compound, space group, theory, compression modulus [GPa], experiment
θ-copper dialuminide, -, revPBE+D3, 118, "bulk modulus = 117 GPa (powder, equation of state fit)"
zinc-blende gallium(III) antimonide, -, SCAN, 55, bulk modulus = 56.5 GPa
ε-cobalt monosilicide, -, RPBE, 208, bulk modulus = 207 GPa
ZnWO4, P2/c, "AM05, Reuss's bound, as under hydrostatic pressure", 142, "bulk modulus = 145 GPa (wolframite, powder, high-pressure x-ray diffraction)"
orthorhombic perovskite sodium magnesium trifluoride, -, revPBE, 60, "bulk modulus = 75.7 GPa (orthorhombic perovskite, 298 K, adiabatic, isotropic average)"
Li2O (lithia), "Fm-3m, no. 225", BLYP, 78, bulk modulus = 90 GPa (anti-fluorite)
kagome-staircase nickel orthovanadate, -, HSEsol, 153, "bulk modulus = 139 GPa (orthorhombic, kagome staircase, 298 K, third-order Birch-Murnaghan fit, hydrostatic data to 7.6 GPa, high-pressure powder XRD)"
α-manganese(II) orthosilicate, -, vdW-DF3-opt2, 123, bulk modulus = 129 GPa
PtAs2, Pa-3, rVV10, 123, "bulk modulus = 224 GPa (cubic pyrite, powder, synchrotron X-ray diffraction in diamond anvil cell)"
cubic boron monoarsenide, "F-43m, no. 216", r2SCAN0, 151, bulk modulus = 148 GPa (cubic)
Bi12SiO20, I23, r2SCAN, 64, "bulk modulus = 63 GPa (powder, synchrotron X-ray diffraction under pressure)"
K2Ca(CO3)2, R-3m, "HSE06+D3, Reuss's bound, as under hydrostatic pressure", 50, "bulk modulus = 46.9 GPa (single crystal, 295 K, single-crystal and powder synchrotron XRD in a diamond anvil cell)"